DFT results

Crystal	Space group	Theory	Result	measured
Ti3WN4	#221	DFT (r2SCAN)	states at the Fermi level 0.49 per eV per atom	-
K2Ce(PO4)2	#141	hybrid DFT (HSE06)	calculated least direct gap 3.16 eV; calculated band gap with spin-orbit coupling 3.03 eV; calculated least direct gap with spin-orbit coupling 3.03 eV	K2Ce(PO4)2 (P21/c): band gap 2.46 eV (optical absorption)
Gd(SH)2Br	#11	hybrid DFT (HSE06)	calculated least direct gap 3.05 eV	-
C4H6Cl2N2OV	#2	r²SCAN+rVV10	gap slope with pressure -52.9 meV/GPa; calculated gap slope with log volume 0.54 eV; calculated least direct gap slope with log volume 0.58 eV; log moment slope with log volume 0.03; hydrostatic bulk modulus 10.2 GPa	-